Sn2SSe3 (space group P3m1) was studied in MACE-MPA-0+D3(BJ) (machine-learned potential), where its formation energy equals -0.44 eV per atom. ordered Sn0.0625Si0.4375Ge0.5 (space group No. 8) (+2.4% equibiaxial strain in (100), other strain components zero) was studied in HSE06@PBE, where its theoretical smallest valence-to-conduction band gap at the same k-point equals 0.543 eV. BaPbTi2O6 (space group No. 44) ((001) plane strained biaxially by -1.5%) was studied in GGA-PBE, where its theoretical E_gap equals 2.46 eV. Within GGA-PBE, ordered GeHf0.5Ti0.5O3 (space group No. 25) is found to have an electron band mass of 0.47 m_0. Within GGA-PBEsol, pirquitasite (Ag2ZnSnS4) (space group No. 82) is found to have a bulk modulus B of 66 GPa. BaAu2PbO4 (space group C2/m) (+1.5% biaxial strain in the (001) plane, other dimensions held) was studied in MACE-MPA-0 (machine-learned potential), where its total energy per atom referenced to zero strain equals 3.328 meV/atom and its mean in-plane stress (negative in compression) equals 1.764 GPa. Experiment gives Co (cubic close-packed (fcc), nanocrystalline, Fm-3m) an ordered moment of 1.8 μB (film, 21.6 nm, for Co, 300 K, SQUID magnetometry). Within r²SCAN, Co (space group Fm-3m) (started as Fmmm) is found to have a DOS near EF (about ±0.2 eV) of 0.659 states/eV per atom, a mean carrier speed at the Fermi energy of 5.337 10⁵ m/s, a spin polarization P close to the Fermi level of -63.05 % and a largest local spin magnetic moment μ_spin of 1.854 μ_B. ReMnPt4Ga2 (space group No. 166) was studied in r²SCAN, where its DOS near EF (about ±0.2 eV) equals 0.464 states/eV per atom, its spin polarization P close to the Fermi level equals 2.85 % and its largest local spin magnetic moment μ_spin equals 3.931 μ_B.